Computed values

compound  space group  case  experiment  theory  remark  result
BaSrTi2O6  I4mm  -  -  DFT (PBEsol)  doubtful  hole effective mass (harmonic mean over directions) 1.201 mₑ
SiSn  P3m1  (11-20) surface, 4.2 Å film, hydrogen-capped  -  PET-MAD-S 1.6 (machine-learned potential)  -  surface energy referenced to the bulk and molecular H2 0.384 J m⁻²
rutile TiO2 (100)  -  9.3-Å-thick slab  TiO2 (rutile, P42/mnm): electron affinity = 3.9 eV (approximate)  DFT (PBE)  -  conduction band minimum below the vacuum level 5.3 eV
Ag2Ga2Se3S  C2  -  -  DFT (PBEsol)  -  average distance from S to its 4 nearest neighbors 2.397 Å; average distance from Se to its 4 nearest neighbors 2.527 Å
GeZrO4  Cmmm  -  -  DFT (PBE)  -  cell parameter a 6.599 Å; b lattice parameter 6.742 Å; cell parameter along the c axis 3.080 Å; density ρ 5.523 g/cm^3; average nearest-neighbor distance ⟨dNN⟩ 1.964 Å; shortest interatomic distance 1.921 Å
GeSiO4  C2  -  -  DFT (PBE)  -  cell volume per atom 16 Å3/atom
CoGe  Pm-3m  -  -  PET-OMat-S (machine-learned potential)  -  cell volume per atom 13 Å3/atom
α-WP2 (110)  -  8.7-Å-thick slab  -  DFT (PBEsol)  -  density of states within about 0.2 eV of the Fermi energy 0.481 states/eV per atom
Cd3HgZnTe5  R3m  -  -  DFT (PBE)  -  formation energy from the elements -0.4 eV atom⁻¹
BeZnO2 (110)  I-42d  7.6-Å-thick slab  -  DFT (PBE)  -  calculated minimum direct band gap 2.780 eV
alpha-cristobalite GeO2 (001)  P41212  9.0-Å-thick slab  -  HSE06@PBE  -  ionization potential (IP) 9.4 eV
WS2  P63/mmc  free-standing 2D crystal, 2-layer-thick film  WS2 (R3m): electron affinity = 3.62 eV (film, 1 layer, inverse photoemission with UPS)  SCAN  -  conduction band minimum below the vacuum level 4.0 eV
InGa3P4  Cm  -  -  MACE-MPA-0 (machine-learned potential)  -  cell volume per atom 22 Å3/atom
AuCd-type MoPt (001)  -  4.9-Å-thick slab  -  DFT (PBE)  doubtful: it includes the strain energy of another functional's geometry  specific surface energy 2.0 J m⁻²
RuNi (101)  P4/mmm  6.4-Å-thick slab  -  DFT (PBE)  -  work function φ 5.0 eV
Cs2H2SeSO8  Pc  -  -  SevenNet-0 (machine-learned potential)  -  isotropic shear modulus μ (Hill approximation) 5.38 GPa; Young's modulus (Voigt–Reuss–Hill average) 14.18 GPa; max. Γ phonon freq. (computed cell) 2674 cm^-1; excess enthalpy over a mechanical mixture of P21/c CsHSO4 and P21/c CsHSeO4 1.620 meV atom⁻¹; ν (Hill average) 0.319; longitudinal wave velocity of the polycrystalline aggregate 2.491 km s⁻¹